InTa3 (Pm-3n, #223) by r2SCAN meta-GGA => cell length a 5.304 Å, crystal density 14.64 g cm⁻³, average nearest-neighbor distance 2.730 Å
As2Hg3I2 (C2/m, #12) by r2SCAN+D3(BJ) => lowest Γ-point phonon frequency excluding acoustic modes (imaginary reported as negative) 26.49 1/cm
Cd2ClI5Mn (Cm, #8), -1.5% axial strain in the [100] direction by DFT-LDA => net magnetic moment μ 0.56 μB/atom
HfN4Ti2Zr (Cmmm, #65) by HISS => calculated band gap 0.00 eV
AuH5K2 (I4mm, #107) by HSE06 hybrid DFT => formation energy from the elements -0.16 eV per atom
AlRuY (P-6m2, #187), using the YRuGa cell parameters by HSE06 hybrid DFT => calculated band gap 0.00 eV
wurtzite gallium arsenide, +2.25% [0001]/[11-20] shear strain by HSE06 hybrid DFT => calculated band gap 1.25 eV [expt.: unstrained GaAs (phase not stated): band gap 1.43 eV (E0 gap)]
GaIn3P2Sb2 (Cm, #8) by PET-OMat-S+D3(BJ) (machine-learned potential) => Hill shear modulus 25.85 GPa, Young's modulus (Voigt–Reuss–Hill average) 66.67 GPa, max. Γ phonon freq. (computed cell) 330.0 1/cm, Poisson's ratio (Voigt–Reuss–Hill average) 0.289, Vickers hardness (empirical model) 3.904 GPa, longitudinal sound velocity vl (polycrystalline) 4.085 km/s
Cl4In2RbTl (P2/m, #10) by HSE06 hybrid DFT => calculated direct band gap 2.918 eV
Al4IrRh2 (Cmmm, #65) by DFT (PBEsol) => density of states N(E) averaged over approximately EF ± 0.2 eV 0.377 states/eV per atom, Hill shear modulus 86.04 GPa, Young's modulus (Voigt–Reuss–Hill average) 222.9 GPa, Poisson's ratio (Voigt–Reuss–Hill average) 0.296, longitudinal sound velocity vl (polycrystalline) 6.014 km/s, vt (polycrystal) 3.239 km/s
Sc3Tl2InS6 (C2/m) by PET-MAD-S 1.6 (machine-learned potential) => Hill shear modulus 29.60 GPa, Young's modulus (Voigt–Reuss–Hill average) 73.28 GPa, Poisson's ratio (Voigt–Reuss–Hill average) 0.238, longitudinal sound velocity vl (polycrystalline) 4.123 km/s, vt (polycrystal) 2.418 km/s, Debye temperature from elastic constants 279.6 K
LaAuSe2 (C2/m), on the lattice of LaAuS2 by r2SCAN meta-GGA => average nearest-neighbor distance 2.469 Å, average distance from the Se site to its first coordination shell 2.335 Å
GaN4Sb3 (P3m1, #156) by r2SCAN meta-GGA => density of states N(E) averaged over approximately EF ± 0.2 eV 0.306 states/eV per atom
KF (Fm-3m), +1.6% biaxial strain in the (111) plane, other dimensions held by HSE06 hybrid DFT => calculated band gap 7.90 eV [expt.: unstrained KF (rock salt, Fm-3m): band gap 10.8 eV (mostly low-temperature values)]
Sc2HfCu (P4/mmm) by HSE06 hybrid DFT => Debye temperature from elastic constants 299.9 K
AsAuO4 (I-4, #82) by DFT (PBEsol) => Hill shear modulus 33.22 GPa, Young's modulus (Voigt–Reuss–Hill average) 82.13 GPa, elastic tensor component C11 178.1 GPa, elastic tensor component C12 -34.34 GPa, elastic tensor component C13 37.57 GPa
NiAg2In (I4/mmm) by r2SCAN meta-GGA => density of states N(E) averaged over approximately EF ± 0.2 eV 0.425 states/eV per atom
GaGd3O6 (Cm, #8) by r2SCAN meta-GGA => net magnetic moment μ 2.10 μB/atom
tetragonal lead titanate by r2SCAN meta-GGA => lowest Γ-point phonon frequency excluding acoustic modes (imaginary reported as negative) 98.84 1/cm, directionally averaged lattice thermal conductivity κL at 300 K 5.661 W/mK, κph(300 K) perpendicular to the c axis 6.483 W/mK, κl,avg (300 K, no isotope scattering) 5.675 W/mK [expt.: thermal conductivity 2 W/(m K) (single crystal), thermal conductivity 5.03 W/(m K) (300 K)]
Hf3Pb (Pm-3m, #221) by HSE06 hybrid DFT => lowest Γ-point phonon frequency excluding acoustic modes (imaginary reported as negative) 89.91 1/cm
PtS6SnTi (R3, #146) by r2SCAN0 => calculated band gap 2.32 eV
Au2HgTe2 (Pmmn, #59) by r2SCAN meta-GGA => calculated band gap 0.00 eV
3R-gallium selenide, +4.5% [11-20]/[1-100] shear strain by r2SCAN+D3(BJ) (remark: without LO-TO splitting) => top zone-centre optical mode 310 1/cm [expt.: unstrained GaSe (γ, R3m): highest zone-centre phonon 307.4 cm⁻¹ (single crystal, 298 K, A1 mode, Raman scattering)]
As2Bi4Se3 (P-3m1, #164) by rVV10 => elastic tensor component C44 32.27 GPa, Poisson's ratio (Voigt–Reuss–Hill average) 0.243